We ran MACE-MPA-0 (machine-learned potential) on Ta2MnFe in P4/mmm, tetragonal and found that its bulk modulus is 242 GPa.
When Sr2TiSnO6 in P4/mmm, tetragonal is calculated with HSE06 hybrid DFT, the calculated smallest direct gap is 3.851 eV.
When ScTaReZn in F-43m, cubic is calculated with DFT (PBE), the volume is 17 Å³/atom.
When Sr2ZrTiO6 in I4/m (+0.5% uniaxial strain along [001]) is calculated with HSE03, the calculated band gap is 3.9 eV.
When CuBiO2 in Immm, orthorhombic is calculated with r2SCAN meta-GGA, the longest distance from O to its first shell of neighbours is 1.824 Å.
In the lab, NaBeAs (P63/mmc) shows a volume of 18.85 Å³/atom (diffraction). We ran AM05 on NaBeAs in P63/mmc, hexagonal (starting from the P63mc structure) and found that its volume is 18 Å³/atom.
When SiSn in Cm is calculated with DFT (PBE), the mean distance from the Sn site to its 4 nearest neighbours is 2.708 Å.
We ran AM05 on L11 NiCu in R-3m, rhombohedral (P = 1.5 GPa) and found that its calculated band gap is 0.0 eV.
We ran r2SCAN meta-GGA on Ta2TiC3 in Immm, orthorhombic and found that its formation energy is -0.9 eV/atom.
We ran DFT (PBEsol) on Hf5NbN6 in C2/m, monoclinic and found that its volume is 11 Å³/atom.
Experiment gives unstrained ZnSe (phase not stated) a band gap of 2.7 eV (300 K, direct; zincblende and wurtzite not distinguished). We ran HSE06@PBE on ZnSe (lattice parameters set to ZnS values) and found that its calculated band gap is 3.2 eV.
When SnGeSi2O8 in Immm (+2% uniaxial strain along [100], other dimensions held) is calculated with LAK, the hole mass (harmonic mean over directions) is 1.393 m_e, the energy relative to the unstrained cell is 5.784 meV/atom and the uniaxial stress, positive in tension is 10.59 GPa.
Measurements on unstrained GaS (P63/mmc) find a smallest direct gap of 2.92 eV (modulated reflectance at room temperature). We ran GW (G0W0 from PBE) on GaS in P-6m2, hexagonal (-1.5% equibiaxial strain in (0001)) and found that its calculated smallest direct gap is 3.112 eV.
We ran SCAN on ordered CoNiSi0.5Ge0.5 in Pm, monoclinic (uniaxial strain ε = -0.75% along [001]) and found that its density of states within about 0.4 eV of the Fermi level is 0.699 states/eV per atom.
When WVSeTe3 in P3m1, trigonal is calculated with DFT-LDA, the largest spin moment on one atom is 0.600 μB.
We ran MACE-MPA-0 (machine-learned potential) on ordered W0.5Mo0.5SeTe in P3m1, trigonal (remark: doubtful: it includes the strain energy of another functional's geometry) and found that its formation energy is -0.4 eV/atom.
We ran DFT (PBEsol) on NaTiNBr in R3m, rhombohedral (+3% equibiaxial strain in (0001)) and found that its volume is 17 Å³/atom.
We ran DFT-LDA on Ca2CdSnCl8 in P4mm, tetragonal and found that its volume is 26 Å³/atom.
When SnGeO4 in Cmmm (-3% uniaxial strain along [001]) is calculated with GW (G0W0 from PBE), the calculated band gap is 2.9 eV.
We ran Stillinger-Weber (force field) on ordered CdS0.5Se0.25Te0.25 in Cm, monoclinic (uniaxial strain ε = +3% along [010]) and found that its energy relative to the unstrained cell is 5.663 meV/atom and its uniaxial stress, positive in tension is 2.192 GPa.
We ran PBE+U on Na3Mn6O13 in C2/m, monoclinic and found that its largest spin moment on one atom is 3.420 μB.
We ran MACE-MPA-0 (machine-learned potential) on BiRuO3 in R3c, rhombohedral and found that its bulk modulus is 123 GPa.
We ran r2SCAN meta-GGA on AgCuAu2Sn2 in Immm, orthorhombic and found that its density of states within about 0.2 eV of the Fermi level is 0.330 states/eV per atom.
When Hf3ZrO8 in Amm2 (+0.8% uniaxial strain along [100]) is calculated with optB88-vdW, the energy relative to the unstrained cell is 0.514 meV/atom and the uniaxial stress, positive in tension is 1.842 GPa.